With PBEsol+D3(BJ), we obtain for the neutral point defect Si_Sn (next to 3 Ge and 1 Si) in trigonal ordered Sn₀.₅Ge₀.₂₅Si₀.₂₅ in P3m1 (32-atom supercell, referenced to the pure elements) (remark: doubtful: it includes the strain energy of another functional's geometry) a formation energy of 0.28 eV.

Calculations on a two-dimensional (2D) nanosheet of monoclinic W₄S₃O₅ in Cm (2-layer) with PBE+D3(BJ) yield an electron effective mass of 0.39 electron masses.

As measured, bulk BaNi2As2 (I4/mmm) has a band gap of 0 eV (metallic, no gap). With PBE, we obtain for the (100) face of ThCr2Si2-type BaNi₂As₂ (8.3-Å-thick slab) a theoretical band gap of 0.00 eV.

With RPBE, we obtain for monoclinic Fe₄Co in C2/m (remark: doubtful) a theoretical band gap of 0.00 eV.